| Crystal | Symmetry | expt. | Method | Volume [Å³ per atom] |
|---|---|---|---|---|
| AgTaAs2 | R-3m | - | PET-OMAD-S (machine-learned potential) | 18.0 |
| Cu3Au-type ZrIr3 | - | volume = 15.33 Å³/atom (diffraction) | r2SCAN | 15.5 |
| rutile-type SiO2 | - | volume = 7.75 Å³/atom (diffraction) | PET-MAD-S 1.6 (machine-learned potential) | 7.8 |
| cubic perovskite PbSnO3 | Pm-3m | PbSnO3 (Fd-3m): volume = 15.39 Å³/atom (diffraction) | r2SCAN | 13.5 |